Computed values

| Compound | Space group | System | measured | Theory | Remark | Result |
|---|---|---|---|---|---|---|
| Co3PtAl4 | R3 | - | - | DFT (LDA) | - | net magnetic moment 0.00 μB/atom |
| hafnium digermanide (HfGe2) | P6222 | (0001) facet, 11.6 Å film | - | DFT (PBEsol) | - | work function 3.86 eV |
| zircon-type gadolinium orthovanadate | - | silicon-on-oxygen substitution, 1 in 24 | - | RS-DDH | doubtful | theoretical widest gap near the Fermi level 1.654 eV |
| MoCo5(10-10) | P-62m | 3.8 Å film | - | DFT (r2SCAN) | - | mean distance to the nearest neighbour 2.429 Å; distance between the film's outermost nuclei 2.536 Å; shortest distance between two atoms 2.377 Å |
| YScIrZn(110) | F-43m | 9.5 Å film | - | DFT (r2SCAN) | - | mean distance to the nearest neighbour 2.720 Å; distance between the film's outermost nuclei 7.777 Å; shortest distance between two atoms 2.643 Å |
| SrPbZn2O2S2 | P3m1 | - | - | TASK | - | mean electron effective mass 0.34 m_e |
| Ta2AgPd3Cu2 | I4/mmm | - | - | EAM (force field) | doubtful: it relaxed to a cell whose proportions differ from the given one's by over 8% | bulk modulus 135 GPa |
| Hf2NbC3 | I4/mmm | (001) surface, 6.8 Å film | - | DFT (r2SCAN) | - | theoretical band gap 0.00 eV |
| ordered GaSe0.75S0.25 | Pmc21 | arsenic-on-selenium substitution (site 3 of 3), 1 in 12 | - | r²SCAN+D3(BJ) | - | lattice constant a 3.736 Å; lattice constant b 6.467 Å; lattice constant c 15.68 Å; mean distance from the doped site to its 3 nearest neighbours 2.378 Å; change in volume per atom -0.795 % |
| Mg2Al2S2Se3 | P-3m1 | - | - | PET-OMat-S+D3(BJ) (machine-learned potential) | - | bulk modulus 41 GPa |
| Sr2CuSi | R3m | neutral H interstitial, 28-atom cell, from the pure elements | - | PET-OMat-S (machine-learned potential) | - | formation energy -0.43 eV |
| Ti4InC2P(11-20) | P-6m2 | 4.7 Å film | - | TASK | - | density of states within about 0.2 eV of the Fermi level 0.505 states/eV per atom |
| Y4CuIn(010) | P21/m | 3.5 Å film | - | DFT (r2SCAN) | - | electron affinity 2.74 eV |
| BaCuSnSb(001) | Cmcm | 12.0 Å film | - | HISS | - | theoretical band gap 0.00 eV |
| HfZrGe | P-62m | - | - | MACE-MPA-0 (machine-learned potential) | - | volume 19.6 Å³/atom |
| RbAlPH | P63mc | Sn substituting for P, 1 in 18 | - | BEEF-vdW | doubtful: it includes the strain energy of another functional's geometry | substitution energy 2.59 eV |
| Hg2GeSe4 | I-4 | gallium-on-mercury substitution (site 2 of 2), 1 in 10 | - | hybrid DFT (HSE06) | - | theoretical gap between filled and empty levels 0.000 eV |
| Mg4Ag3 | I4/mmm | - | - | DFT (r2SCAN) | - | density of states within about 0.2 eV of the Fermi level 0.258 states/eV per atom |
| Pd2AlS3 | Cm | - | - | DFT (r2SCAN) | - | reflectance at 589 nm 45.88 %; refractive index at 589 nm 2.794; extinction coefficient at 589 nm 2.501; refractive index at 193 nm 2.203; extinction coefficient at 193 nm 1.219 |
| La9AlSn2 | P4/mmm | neutral lanthanum vacancy (site 2 of 4), 24-atom cell | - | r²SCAN+SOC | - | density of states within about 0.4 eV of the Fermi level 1.148 states/eV per atom |
| Mn6Co5Ni(001) | Immm | 18.0 Å film | - | hybrid DFT (HSE06) | - | theoretical band gap 0.00 eV |
| rock-salt YN | Fm-3m | Ag substituting for Y, 1 in 16 | - | hybrid DFT (HSE06) | - | theoretical gap between filled and empty levels 0.000 eV |
| TiPt2Al(110) | P4/mmm | 4.0 Å film | - | hybrid DFT (HSE06) | - | theoretical band gap 0.00 eV |
| NiAlS2 | I-42d | (110) surface, 3.7 Å film | - | hybrid DFT (HSE06) | - | net magnetic moment 0.25 μB/atom |
| Mg15Mn | P-6m2 | neutral magnesium vacancy (site 5 of 5), 48-atom cell, Mg-rich | - | DFT (r2SCAN) | doubtful: it includes the strain energy of another functional's geometry | formation energy 1.03 eV |
| Fe2Ni3Cu(110) | P4/mmm | 5.3 Å film | - | N12 | - | work function 4.37 eV |
| BaSnGe | P2/c | - | - | PET-OMat-S (machine-learned potential) | - | volume 32.7 Å³/atom |
| TaNbAgS4 | - | neutral niobium vacancy in a sheet, 28-atom cell | - | HSE12s+SOC | - | density of states within about 0.4 eV of the Fermi level 0.375 states/eV per atom |
| ordered PbS0.5Se0.5(101) | P4/nmm | 12.3 Å film | bulk PbS0.5Se0.5 (alloy, Fm-3m): band gap = 0.33 eV (300 K) | hybrid DFT (HSE06) | - | theoretical smallest direct gap 1.317 eV |
| Ir4Rh4Ni | I4/mmm | - | - | hybrid DFT (HSE06) | - | theoretical band gap 0.00 eV |
| ZrTeS4 | C2/m | nanosheet, 1 layer | - | r²SCAN+D3(BJ) | doubtful | mean electron effective mass 0.22 m_e |
| Sc5Ir3 | P-1 | neutral H interstitial, 32-atom cell | - | DFT (PBEsol) | - | density of states within about 0.4 eV of the Fermi level 0.737 states/eV per atom |